Calculated properties

formula, symmetry, system, theory, remark, result, experimental value
B4PAs2Sb, Pmm2, -, SCAN+rVV10, -, calculated band gap 0.74 eV, -
ZrMoSe4, "Pmmn, orthorhombic", -, DFT (PBEsol), -, N(E) within ~0.4 eV of E_F 0.623 states/eV per atom, -
CaPbTi2O6, "Amm2, orthorhombic", -, DFT (r2SCAN), -, length of lattice vector a 3.771 angstrom; unit-cell parameter b 7.574 angstrom; crystallographic density D_x 5.739 g/cm^3; average nearest-neighbor distance ⟨d_NN⟩ 1.964 angstrom, -
ZnNbPt2, "P4/mmm, tetragonal", using the MgNbPt2 cell parameters, DFT (r2SCAN), -, lowest optical phonon frequency at Γ (imaginary shown as negative) 79.50 cm⁻¹, -
cubic BN, -, +1.2% uniaxial deformation along [111], DFT (r2SCAN), -, mean atomic volume 6.0 Å³/atom, unstrained BN (F-43m): volume = 5.91 Å³/atom (diffraction)
KSr3Zn2, "P4mm, tetragonal", -, DFT (PBEsol), without LO-TO splitting, ω_max(Γ) 117 cm⁻¹, -
LuTi2Ga4, "I4/mmm, tetragonal", -, DFT (r2SCAN), -, length of lattice vector a 6.642 angstrom; c lattice constant 5.442 angstrom; crystallographic density D_x 7.604 g/cm^3; average nearest-neighbor distance ⟨d_NN⟩ 2.679 angstrom; average bond length from Ga to its 9 closest atoms 2.768 angstrom, "a = 6.662, c = 5.484 Å (YbMo2Al4 type)"
KNa2CaH5, Immm, -, DFT (PBEsol), -, mean atomic volume 16.9 Å³/atom, -
LiRuF6, "P312, trigonal", -, r2SCAN-L, -, formation enthalpy -2.22 eV atom⁻¹, -
Y3PTe2, "P-3m1, trigonal", -, MS2, -, formation enthalpy -1.59 eV atom⁻¹, -
K2Y2SeS3, "Cm, monoclinic", -, DFT (r2SCAN), doubtful, CBM effective mass 0.69 mₑ, -
Ir4Ni2AlIn5, "I4/mmm, tetragonal", -, MACE-MPA-0 (machine-learned potential), without LO-TO splitting, ω_max(Γ) 243 cm⁻¹, -
ThCr2Si2-type BaRu2As2, I4/mmm, -, DFT (r2SCAN), -, formation enthalpy -0.82 eV atom⁻¹, -
Rh5Cd, P4/mmm, "+2.4% uniaxial strain along [110], other dimensions held", DFT (PBEsol), -, lowest optical phonon frequency at Γ (imaginary shown as negative) 77.98 cm⁻¹, -
Rb3KN4F2, "Cm, monoclinic", -, hybrid DFT (HSE06), -, "N(E) within ~0.4 eV of E_F 0.341 states/eV per atom; energy of mixing ΔE_mix (reference states: K2N2F and Rb2N2F, both in space group C2/m) 3.057 meV/atom", -
Ag2CdGeSeTe3, Cm, +1% uniaxial strain along [100], hybrid DFT (HSE06), -, calculated smallest direct gap 0.589 eV; E(ε) − E(0) 0.403 meV/atom; uniaxial normal stress (compression negative) 0.433 GPa, -
CdHgTe2, "Pmm2, orthorhombic", -, r2SCAN+rVV10, -, mean atomic volume 34.7 Å³/atom, -
Mg8Cu2AlZn, P422, -1% uniaxial strain along [001], DFT (r2SCAN), -, mean ε_trans 0.254 %, -
F, "Fmmm, orthorhombic", P = 3 GPa, PBEsol+D3, -, mean atomic volume 11.8 Å³/atom, -
SrCaAsI, "R3m, rhombohedral", -, PET-OMAD-S (machine-learned potential), -, formation enthalpy -1.50 eV atom⁻¹, -
Mg2CdO3, "Cmcm, orthorhombic", -, PET-OMat-S (machine-learned potential), -, lattice thermal conductivity (κ_xx + κ_yy + κ_zz)/3 at 300 K 4.330 W/m·K; lattice thermal conductivity (κ_xx + κ_yy + κ_zz)/3 at 300 K with one isotope per element 4.357 W/m·K, -
SnTiSiGeO7, P1, -, DFT (PBEsol), -, ε(0) 21.6, -
Sc2CuAgSe4, Cm, at 6 GPa, MS-B86bl, -, calculated band gap 0.86 eV, -
HfSn2SiO8, "Cmm2, orthorhombic", -, hybrid DFT (HSE06), -, calculated band gap 3.87 eV, -